| crystal | space group | system | expt. | functional | remark | computed bandgap [eV] |
|---|---|---|---|---|---|---|
| Sr3MgCdSb2Te2 | No. 10 | - | - | G0W0 with spin-orbit coupling | - | 1.59 |
| KInO2 | No. 166 | - | - | r2SCANh | - | 3.67 |
| Pb2Zr9N8 | No. 164 | - | - | r2SCAN | - | 0.00 |
| RbScO2 | No. 194 | - | - | r2SCAN+rVV10 | - | 3.98 |
| CaPdO2 | No. 123 | - | - | HSE06 | - | 0.12 |
| BaPbS4 | No. 5 | - | - | HSE06 with spin-orbit coupling | - | 2.23 |
| LiSbF6 | R-3 | - | - | DD-r2SCANH with spin-orbit coupling | - | 11.97 |
| AgTa3V2O13 | P1 | - | - | HSE06 | - | 3.67 |
| α-germanium selenide | - | - | band gap = 1.16 eV (orthorhombic) | HSE06+D3 | - | 1.38 |
| Zr3Ta6C8 | P-31m | no spin | - | r2SCAN | - | 0.00 |
| Cs2MgCd2Te4 | No. 72 | - | - | HSE06 | - | 2.79 |
| ZrTi2C3 | No. 164 | - | - | r2SCAN+rVV10 | - | 0.00 |
| Sr16Ca8NiTi23O72 | No. 123 | - | - | TASK | - | 1.33 |
| copper diphosphide (CuP2) | No. 14 | - | band gap = 1.55 eV (optical absorption edge at room temperature) | DD-r2SCANH with spin-orbit coupling | - | 1.33 |
| Pm29CdN29S | No. 83 | - | - | r2SCAN | 4f levels left out | 0.34 |
| La2N2S | No. 15 | - | - | HSE06 | - | 1.26 |